First-principles data

CuBr-V | GFN1-xTB (tight binding) (remark: without LO-TO splitting) | highest phonon wavenumber at q = 0 (without LO–TO splitting): 182 1/cm; vs observed: CuBr (F-43m): highest zone-centre phonon = 135 cm⁻¹ (77 K, inelastic neutron scattering)
cubic PbZrO3 | DFT-PBE (remark: without LO-TO splitting) | highest phonon wavenumber at q = 0 (without LO–TO splitting): 518 1/cm
tetragonal KLi2BN2 in I4/mmm | PET-MAD-S 1.6 (machine-learned potential) (remark: without LO-TO splitting) | highest phonon wavenumber at q = 0 (without LO–TO splitting): 1708 1/cm
ReO3-type WO3, +2.4% uniaxial strain along [111] | DFT-PBEsol (remark: without LO-TO splitting) | highest phonon wavenumber at q = 0 (without LO–TO splitting): 602 1/cm
CdBr2, sheet | DFT-PBEsol (remark: without LO-TO splitting) | highest phonon wavenumber at q = 0 (without LO–TO splitting): 178 1/cm
monoclinic Ti2V2WMo in C2/m | DFT-PBE (remark: without LO-TO splitting) | highest phonon wavenumber at q = 0 (without LO–TO splitting): 369 1/cm
ScTaO4 in P21 | DFT-PBEsol (remark: without LO-TO splitting) | highest phonon wavenumber at q = 0 (without LO–TO splitting): 814 1/cm
cubic GeHfO3 in Pm-3m | SevenNet-0 (machine-learned potential) (remark: without LO-TO splitting) | highest phonon wavenumber at q = 0 (without LO–TO splitting): 625 1/cm
CaMnIrP2 in I-4m2 | SevenNet-0 (machine-learned potential) (remark: without LO-TO splitting) | highest phonon wavenumber at q = 0 (without LO–TO splitting): 379 1/cm
cubic Mg3As2 in Pn-3m, +2.4% biaxial strain in the (001) plane | DFT-r2SCAN (remark: without LO-TO splitting) | highest phonon wavenumber at q = 0 (without LO–TO splitting): 368 1/cm
monoclinic Ge3Si5 in Cm, -0.75% uniaxial strain along [100] | Tersoff (force field) (remark: without LO-TO splitting) | highest phonon wavenumber at q = 0 (without LO–TO splitting): 515 1/cm
rhombohedral Cd5SSe2Te2 in R3m | SevenNet-l3i5 (machine-learned potential) (remark: without LO-TO splitting) | highest phonon wavenumber at q = 0 (without LO–TO splitting): 252 1/cm
orthorhombic SbSBr in Pnma, +1.5% biaxial strain in the (001) plane | PBE+D3(BJ) (remark: without LO-TO splitting) | highest phonon wavenumber at q = 0 (without LO–TO splitting): 315 1/cm
cubic perovskite CsCaF3 in Pm-3m | PET-OMat-S (machine-learned potential) (remark: without LO-TO splitting) | highest phonon wavenumber at q = 0 (without LO–TO splitting): 333 1/cm
trigonal CdHgSeTe in P3m1 | Stillinger-Weber (force field) (remark: without LO-TO splitting) | highest phonon wavenumber at q = 0 (without LO–TO splitting): 223 1/cm
hexagonal Ta2Nb3N5 in P-6m2 | PET-MAD-S 1.6 (machine-learned potential) (remark: without LO-TO splitting) | highest phonon wavenumber at q = 0 (without LO–TO splitting): 806 1/cm
CsCl-type TiPt, at 9 GPa | DFT-PBEsol (remark: without LO-TO splitting) | highest phonon wavenumber at q = 0 (without LO–TO splitting): 173 1/cm
Cd2HgS2Se in P3m1 | PBE+D3(BJ) (remark: without LO-TO splitting) | highest phonon wavenumber at q = 0 (without LO–TO splitting): 283 1/cm
CsCl-type RuAl, +1.2% uniaxial strain along [001] | DFT-PBE (remark: without LO-TO splitting) | highest phonon wavenumber at q = 0 (without LO–TO splitting): 308 1/cm
orthorhombic KScZr2O6 in Amm2 | SevenNet-0 (machine-learned potential) (remark: without LO-TO splitting) | highest phonon wavenumber at q = 0 (without LO–TO splitting): 772 1/cm
rhombohedral In2CTe in R3m, +2% biaxial strain in the (0001) plane, other dimensions held | DFT-PBE (remark: without LO-TO splitting) | highest phonon wavenumber at q = 0 (without LO–TO splitting): 472 1/cm
1T-PtSe2 in P-3m1, +2.4% biaxial strain in the (0001) plane, other dimensions held | PBE+D3(BJ) (remark: without LO-TO splitting) | highest phonon wavenumber at q = 0 (without LO–TO splitting): 209 1/cm
trigonal PtS2 in P-3m1 | GFN1-xTB (tight binding) (remark: without LO-TO splitting) | highest phonon wavenumber at q = 0 (without LO–TO splitting): 257 1/cm; vs observed: PtS2 (P-3m1): highest zone-centre phonon = 343 cm⁻¹ (film, Raman)
alpha-WSi2, -1.5% uniaxial strain along [100] | DFT-PBE (remark: without LO-TO splitting) | highest phonon wavenumber at q = 0 (without LO–TO splitting): 434 1/cm; vs observed: WSi2 (I4/mmm): highest zone-centre phonon = 450 cm⁻¹ (film, Raman scattering)
GeSSe, sheet | MACE-MPA-0 (machine-learned potential) (remark: without LO-TO splitting) | highest phonon wavenumber at q = 0 (without LO–TO splitting): 304 1/cm
CuZnS2 in Pmc21 | PET-OMAD-S (machine-learned potential) (remark: without LO-TO splitting) | highest phonon wavenumber at q = 0 (without LO–TO splitting): 330 1/cm
trigonal Hg2STe in P3m1 | DFT-PBEsol (remark: without LO-TO splitting) | highest phonon wavenumber at q = 0 (without LO–TO splitting): 237 1/cm
hcp Ru in P63/mmc, -3.6% biaxial strain in the (11-20) plane, other dimensions held | WC (remark: without LO-TO splitting) | highest phonon wavenumber at q = 0 (without LO–TO splitting): 341 1/cm
trigonal Al2AsSb in P3m1 | DFT-PBE (remark: without LO-TO splitting) | highest phonon wavenumber at q = 0 (without LO–TO splitting): 345 1/cm
full-Heusler MnNi2Ge | PET-OMat-S (machine-learned potential) (remark: without LO-TO splitting) | highest phonon wavenumber at q = 0 (without LO–TO splitting): 241 1/cm
Fe2Pd3 in I4/mmm | EAM (force field) (remark: doubtful: it relaxed to a cell whose proportions differ from the given one's by over 8%; without LO-TO splitting) | highest phonon wavenumber at q = 0 (without LO–TO splitting): 233 1/cm
tetragonal SiS2 in P42/nmc | PBE+D3(BJ) (remark: without LO-TO splitting) | highest phonon wavenumber at q = 0 (without LO–TO splitting): 642 1/cm; vs observed: SiS2 (bulk chain structure of edge-sharing tetrahedra, Ibam): highest zone-centre phonon = 630 cm⁻¹ (Raman)